Calculated properties

crystal; symmetry; case; experimental value; theory; remark; result
rhombohedral Zr₃NbC₄ (zirconium niobium carbide); R3̄m; B in an interstitial position; -; r²SCAN; -; "volume occupied by a single inserted B atom 8.6 Å³; change in total magnetization of the cell upon insertion of one B atom 0.00 μ_B"
triclinic Ti₃Zr₁₂Pb₁₆AgO₄₈; P1; (101) face; -; r²SCAN; -; surface energy σ 0.83 J/m²
strontianite (SrCO₃); -; -; -; HSE06; -; "computed smallest direct gap 6.47 eV; computed energy gap including spin-orbit interaction 6.44 eV"
monoclinic Al₄Mn₁₃Sb₂Si₂O₂₈; C2/m; -; -; r2SCAN+U; the magnetic order is undecided; "site magnetic moment (max.) 4.33 μ_B; saturation magnetisation μ_0M_s 0.10 T; energy of the lowest non-ferromagnetic order relative to the ferromagnetic state -48 meV per magnetic atom"
trigonal TlCa₇Ag₁₆Se₁₆ (thallium calcium silver selenide); P3̄m1; -; -; r2SCANh; -; E_f -0.94 eV/atom
tetragonal CdTl₂SiTe₄; I4̄2m; temperature: 300, doping: 20; -; a constant relaxation time in r2SCAN with spin-orbit coupling; -; "Seebeck coefficient at room temperature and an electron concentration of 10²⁰ cm⁻³ in the constant relaxation time approximation -112 uV/K; p-type Seebeck coefficient S (CRTA, p = 10²⁰ cm⁻³, T = 300 K) 92 uV/K"
Sr2TiSi2O8; P4bm; -; -; r2SCAN+U ΔSCF, scaled to measurement; -; estimated lowest 4f→5d absorption energy of Ce³⁺ 3.62 eV
orthorhombic CaAu₂Si (calcium gold silicide); Cmcm; -; -; r²SCAN; -; bulk modulus K 88 GPa
matsubaraite (Ti₅Sr₄Si₄O₂₂); C2/m; (311) face; -; r²SCAN; -; surface energy σ 1.15 J/m²
orthorhombic NdInO₃ (neodymium indium oxide); Pnma; -; -; r²SCAN; -; cell volume per atom 13.7 Å^3/atom
tetragonal Fe₂Ir intermetallic; P4/mmm; -; -; r²SCAN; -; total magnetic moment per atom 2.34 μB per atom
LaAg3S3; R-3; -; -; r²SCAN; -; energy cost of the most favourable interchange of two atoms of different species 1.54 eV
monoclinic ZnAg₂GeTe₂Se₂; C2; -; -; r2SCAN+rVV10; -; "ρ 5.87 g/cc; E_hull (compound itself excluded from the hull) 60 meV per atom; E_coh per atom 3.04 eV/atom"
tetragonal CuHg₂AlS₄ (copper mercury aluminum sulfide); I4̄; -; -; a fit to the RPA's screening (on r2SCAN's bands); -; range-separation parameter 1.24 Å⁻¹
tetragonal CoGa₃ intermetallic; P4₂/mnm; (212) face, spin-unpolarized; -; r²SCAN; -; surface energy σ 1.19 J/m²
h-MnLiBO₃; -; -; -; r2SCAN+U; -; "G 33 GPa; E 89 GPa"
tetragonal Li₂NdZn₄ intermetallic; I4/mmm; -; -; r2SCAN+rVV10; -; "G 26 GPa; E 68 GPa"
monoclinic CuC₆O₄N₆H₄; P2₁/c; -; -; r2SCAN+rVV10; the magnetic order is undecided; total magnetic moment per atom 0.05 μB per atom
tetragonal Al₂MgGeN₄; I4̄2m; (111) face; -; r2SCAN+rVV10; may be polar; surface energy σ 2.85 J/m²
monoclinic Al₈Ag₈OS₁₅; C2; -; -; r²SCAN; -; E_f -0.98 eV/atom
orthorhombic HgSnBi₂ intermetallic; Pmmn; -; -; PBEsol; -; E_f 0.04 eV/atom
LiSr4B3N6; Im-3m; -; -; a fit to the RPA's screening (on r2SCAN's bands); -; range-separation parameter 1.34 Å⁻¹
CdZn23Ga24O24N24; Cm; -; -; HSE06; -; computed energy gap including spin-orbit interaction 1.70 eV
trigonal Al₃₅SiAs₃₆; P3̄m1; -; -; PBEsol; -; total magnetic moment per atom 0.00 μB per atom
tetragonal HgBeTe₂ (mercury beryllium telluride); I4̄2d; -; -; r²SCAN; -; E_f -0.31 eV/atom
orthorhombic Sr₂Si; -; -; -; the study of doping limits (r2SCAN, against HSE06's band edges); -; "n-type doping limit below the conduction band minimum -0.70 eV; p-type Fermi level limit above Ev -0.02 eV; min(n-type doping limit below CBM, p-type doping limit above VBM) -0.70 eV"
cubic double perovskite WZnBa₂O₆; -; (111) face; -; r²SCAN; -; surface energy σ 0.97 J/m²
trigonal MnCdTeO₆; P312; -; -; r2SCAN+U; -; computed smallest direct gap 2.60 eV
Pb16Ti15WO48; I4mm; -; -; r²SCAN; -; E_f -2.49 eV/atom
BaPbO3; Imma; -; volume = 15.44 Å³/atom (diffraction); r2SCAN+rVV10; -; cell volume per atom 15.6 Å^3/atom
hexagonal HoMgCd intermetallic; P6̄2m; (101̄1) face; -; r²SCAN; -; surface energy σ 1.16 J/m²
tetragonal CaPd₅Ge₂ (calcium palladium germanide); I4/mmm; -; -; r²SCAN; -; "G 39 GPa; E 104 GPa"